Li3BS3 (Pnma): calculated and measured properties

### Volume
| source | value | notes |
|---|---|---|
| lab | 18.05 Å³/atom | 293 K, diffraction |
| r2SCAN | 18.05 Å³/atom | calculated |
| HSE06 | 18.06 Å³/atom | calculated |
| HSE06+D3 | 16.63 Å³/atom | calculated |
| r2SCAN+rVV10 | 17.71 Å³/atom | calculated |